First-principles data

Task: estimate the MACE-MPA-0 (machine-learned potential) result for CuInW$_2$O$_8$ (space group C2/c, No. 15).
Answer: volume 12 Å3/atom
As measured, it has a volume of 11.68 Å³/atom (diffraction).

Task: estimate the SevenNet-l3i5 (machine-learned potential) result for orthorhombic VIr (-1.5% uniaxial strain along [100], other dimensions held) (remark: doubtful: it relaxed to a cell whose proportions differ from the given one's by over 8%).
Answer: lowest zone-center optical phonon frequency (negative if imaginary) 38.76 cm^-1

Task: estimate the r2SCAN result for Pd$_3$Pt$_3$Ag$_2$ (space group C2/m, No. 12).
Answer: formation enthalpy 0.0 eV atom⁻¹

Task: estimate the r²SCAN+D3(BJ) result for oxygen (O) (space group C2/m, No. 12).
Answer: lowest zone-center optical phonon frequency (negative if imaginary) 34.62 cm^-1

Task: estimate the PBEsol result for ordered Cs$_{1.5}$Rb$_{1.5}$Au$_2$I (space group C2/m, No. 12).
Answer: volume 46 Å3/atom

Q: What does r²SCAN+rVV10 give for Ca$_3$MgPSbI$_2$ (space group Pm, No. 6)?
A: The formation enthalpy is -1.5 eV atom⁻¹.

Q: What does r2SCAN give for TiPd$_3$Au$_2$ (space group Cmmm, No. 65)?
A: The lowest zone-center optical phonon frequency (negative if imaginary) is 82.99 cm^-1.

Q: What does PET-OMAD-S (machine-learned potential) give for AgCu$_5$ (space group P4/mmm, No. 123)?
A: The formation enthalpy is 0.0 eV atom⁻¹.

Q: What does r²SCAN+SOC give for Sc6As2PSe3 (space group C2/m)?
A: The mean density of states in a window of roughly ±0.4 eV centred on E$_F$ is 0.404 states/eV per atom.

Q: What does r²SCAN+rVV10 give for zinc-blende HgSe (space group F-43m) (-0.5% uniaxial strain along [111])?
A: The volume is 29 Å3/atom.
When unstrained HgSe (F-43m) is measured, the volume is 27.98 Å³/atom (diffraction).

Task: estimate the HSE06 result for ordered Y$_3$Sn$_{0.5}$Si$_{0.5}$C (space group Fm$\bar{3}$m, No. 225).
Answer: volume 23 Å3/atom

Q: What does HSE06 give for AuCu4Sn (space group F-43m)?
A: The bulk modulus B is 112 GPa.

Task: estimate the TASK result for ZrTi$_2$Ni$_3$Si$_3$ (space group P3m1, No. 156).
Answer: theoretical smallest direct gap 1.331 eV

Task: estimate the MVS result for ordered ReS1.25Se0.75 (space group Cm) (remark: doubtful: the cells may differ in a second way, such as a distortion that only some of them made, so their differences needn't come from the stated change).
Answer: mean density of states in a window of roughly ±0.4 eV centred on E$_F$ 0.252 states/eV per atom

Task: estimate the r2SCAN result for GaAlNP (space group P$\bar{4}$m2, No. 115).
Answer: mean density of states in a window of roughly ±0.2 eV centred on E$_F$ 0.060 states/eV per atom

Task: estimate the PET-OMat-S (machine-learned potential) result for WRuCoCu (space group Pmmm, No. 47).
Answer: bulk modulus B 242 GPa

Task: estimate the PBEsol result for Bi$_3$O$_4$Br (space group P4/mmm, No. 123).
Answer: bulk modulus B 67 GPa

Task: estimate the PBEsol result for LuNbS4 (space group C2/c, monoclinic).
Answer: formation enthalpy -1.3 eV atom⁻¹

Task: estimate the r2SCAN result for A15 Zr$_3$Sn.
Answer: mean density of states in a window of roughly ±0.2 eV centred on E$_F$ 1.314 states/eV per atom

Q: What does PET-OMAD-S (machine-learned potential) give for cadmium silicon phosphide (CdSiP$_2$) (space group I$\bar{4}$2d, No. 122)?
A: The lowest zone-center optical phonon frequency (negative if imaginary) is 62.67 cm^-1, the directionally averaged lattice thermal conductivity κ$_L$ at room temperature is 10.72 W m-1 K-1, the phonon thermal conductivity perpendicular to the c-axis at room temperature is 11.00 W m-1 K-1, the lattice thermal conductivity κ$_L$ along c at room temperature is 10.17 W m-1 K-1 and the average κ$_L$ at room temperature (isotopically pure) is 11.03 W m-1 K-1.
As measured, it has a thermal conductivity of 13.6 W/(m K) (chalcopyrite, single crystal) and a thermal conductivity of 13.6 W/(m K) (295 K).

Q: What does PBEsol give for Nb$_5$Ni (space group Cmmm, No. 65) (-1% biaxial strain in the (001) plane)?
A: The theoretical bandgap energy is 0.0 eV.

Task: estimate the mBEEF result for NiAu$_3$ (space group P4/mmm, No. 123).
Answer: mean density of states in a window of roughly ±0.2 eV centred on E$_F$ 0.575 states/eV per atom and mean carrier speed at the Fermi energy 5.093 10⁵ m/s

Task: estimate the mBEEF result for δ′-niobium nitride (space group P6$_3$/mmc, No. 194) (at 10 GPa).
Answer: volume 10 Å3/atom
When NbN (P63/mmc) at ambient pressure is measured, the volume is 10.55 Å³/atom (diffraction).

Q: What does PBEsol+D3(BJ) give for Li2BiSbSe4 (space group P2/m)?
A: The theoretical smallest direct gap is 0.745 eV.